DFT results

At the DFT-PBEsol level, ordered PbS0.2Se0.4Te0.4 (R3m, #160) shows a volume per atom of 29.7 Å³ per atom.
Measurements on unstrained Li2O (Fm-3m) find a volume of 8.19 Å³/atom (diffraction). According to PET-OMat-S (machine-learned potential), lithium oxide (P42/mnm, #136) (-2.4% biaxial strain in the (110) plane) has a volume per atom of 9.2 Å³ per atom.
At the DFT-PBEsol level, CuNb3Ru2 (P4/mmm, #123) shows a volume per atom of 15.2 Å³ per atom.
At the r²SCAN+D3(BJ) level, γ-Ge3N4 (Fd-3m) (at 10 GPa) shows a volume per atom of 9.5 Å³ per atom.
According to r²SCAN+D3(BJ)-ATM, ordered Sc0.25Ga0.25Al0.5N (P3m1, #156) (-0.5% uniaxial strain along [0001]) has a volume per atom of 11.5 Å³ per atom.
At the DFT-PBEsol level, InLiPdZr (F-43m, #216) shows a volume per atom of 16.8 Å³ per atom.
At the rSCAN level, AuInPd (F-43m, #216) shows a volume per atom of 20.8 Å³ per atom.
According to DFT-r2SCAN, Cu2Zn3 (R-3m, #166) has a volume per atom of 12.7 Å³ per atom.